Q: What does r2SCAN+rVV10 give for AlO6SnTa in P321, No. 150?
A: The calculated Eg (direct) is 3.84 eV.

Q: What does r2SCAN give for N3Si2Y in Cmcm, No. 63?
A: The calculated Eg (direct) is 0.80 eV.

Task: estimate the r2SCAN+rVV10 result for GaLaMg2MnP4 in Pnma, No. 62.
Answer: calculated Eg (direct) 0.86 eV

Task: estimate the HSE06 result for ZrSeS in P21/m.
Answer: calculated Eg (direct) 1.50 eV and calculated band gap with SOC 1.18 eV
As measured, ZrSeS (P-3m1) has a band gap of 1.46 eV (single crystal, n-type, approximate).

Q: What does r2SCAN+rVV10 give for O7ScVW in Cm, No. 8?
A: The calculated Eg (direct) is 3.16 eV.

Q: What does HSE06 give for AsCu2KMn2Se2 in P4mm, No. 99?
A: The calculated Eg (direct) is 1.36 eV.

Task: estimate the r2SCAN result for Ge2O5W in C2, No. 5.
Answer: calculated Eg (direct) 1.21 eV

Q: What does r2SCAN give for ZnNbF6 in Pmn21?
A: The calculated Eg (direct) is 1.45 eV.

Task: estimate the HSE06 result for La2YRuO6 in P21/c.
Answer: calculated Eg (direct) 2.12 eV

Q: What does HSE06 give for α-AgO3V?
A: The calculated Eg (direct) is 3.18 eV and the calculated band gap with SOC is 3.13 eV.

Task: estimate the r2SCAN+U result for CuO2 in Pa-3, No. 205.
Answer: calculated Eg (direct) 0.67 eV

Q: What does HSE06 give for S5Se5W3 in P1, No. 1?
A: The calculated Eg (direct) is 1.78 eV.

Q: What does r2SCAN+rVV10 give for As2Se3Si3 in C2, No. 5?
A: The calculated Eg (direct) is 2.08 eV.

Task: estimate the r2SCAN+rVV10 result for O20Ru4Si5 in C2, No. 5.
Answer: calculated Eg (direct) 0.45 eV

Q: What does r2SCANh give for BaCu2O2 in I41/amd, No. 141?
A: The calculated Eg (direct) is 2.34 eV, the mass per unit volume is 5.99 g/cm^3 and the energy relative to competing phases is -20 meV/atom.

Task: estimate the HSE06 result for orthorhombic FeGaO3.
Answer: calculated Eg (direct) 3.86 eV, mass per unit volume 5.54 g/cm^3 and energy relative to competing phases 9 meV/atom
In experiments on it, the density is 5.53 g/cm³ (orthorhombic, single crystal, X-ray density, Ga(2-x)Fe(x)O3 with x near 1, X-ray diffraction). In experiments on FeGaO3 (rhombohedral, R3c), the band gap is 2.26 eV (film, nanostructure, UV-vis absorption).